Computed values

crystal; space group; case; functional; remark; result; experiment
C16 Al2Cu; -; -; DFT-r2SCAN; -; cell volume per atom 14.4 Å³/atom; volume = 14.96 Å³/atom (diffraction)
PtCoO2; No. 166; (11-20) surface plane, 8.4 Å thick film; DFT-PBEsol; -; density of states within about 0.2 eV of the Fermi energy 0.554 states/eV per atom; -
Hf4NiP; No. 124; -; optB86b-vdW; doubtful: it includes the strain energy of another functional's geometry; enthalpy of formation -0.67 eV per atom; -
MgGa2SnN4; Pm; -; DFT-PBEsol; doubtful; relative permittivity ε_r (electronic contribution, averaged over directions) 6.499; -
Sn4GeSeTe4; No. 160; -; DFT-PBEsol; -; calculated band gap 0.16 eV; -
GaAs; P3m1; Si substituting for Ga, 1 in 18; DFT-PBE; -; "lattice parameter a 4.085 angstrom; c-axis length 6.664 angstrom; doped-site bond distance d_avg, averaged over the 4 nearest neighbours 2.425 angstrom; atomic volume change ΔΩ/Ω_0 0.482 %"; -
ordered Ge0.25Si0.75; No. 115; neutral O_i center, 32-atom cell, Ge-rich growth conditions; MACE-MPA-0 (machine-learned potential); doubtful; E_form -2.60 eV; -
zinc-blende AlP; F-43m; (110) surface, 5.8 Å film; DFT (LDA); -; calculated band gap 0.34 eV; bulk AlP (F-43m): band gap = 2.45 eV (300 K, indirect)
ordered LaCl1.5I1.5; No. 38; neutral O_i center, supercell size: 24 atoms, reference: pure elements; DFT-PBEsol; doubtful: it includes the strain energy of another functional's geometry; E_form -0.49 eV; -
ordered AlAs0.5P0.5; No. 156; neutral V_Al center (next to 3 As and 1 P), supercell size: 32 atoms, reference: pure elements; DFT-r2SCAN; doubtful: it includes the strain energy of another functional's geometry; E_form 4.46 eV; -
Li2NbVF6; No. 146; -; DFT-r2SCAN; doubtful; direction-averaged hole mass m_h (harmonic mean) 2.977 m_e; -
LaIrGe3; No. 107; (100) surface plane, 8.9 Å thick film; PET-OMat-S (machine-learned potential); -; surface formation energy 0.92 J m-2; -
InGaAlN3; No. 8; -; PBE+D3(BJ); doubtful; direction-averaged hole mass m_h (harmonic mean) 0.408 m_e; -
rock-salt strontium monotelluride; No. 225; (110) surface plane, 7.0 Å thick film; PET-OMAD-S (machine-learned potential); -; surface formation energy 0.64 J m-2; -
YLuV2O8; No. 119; -; DFT-PBE; -; enthalpy of formation -3.07 eV per atom; -
zinc-blende boron nitride; -; (110) surface plane, 12.8 Å thick film; DFT-PBEsol; doubtful: it includes the strain energy of another functional's geometry; surface formation energy 3.14 J m-2; -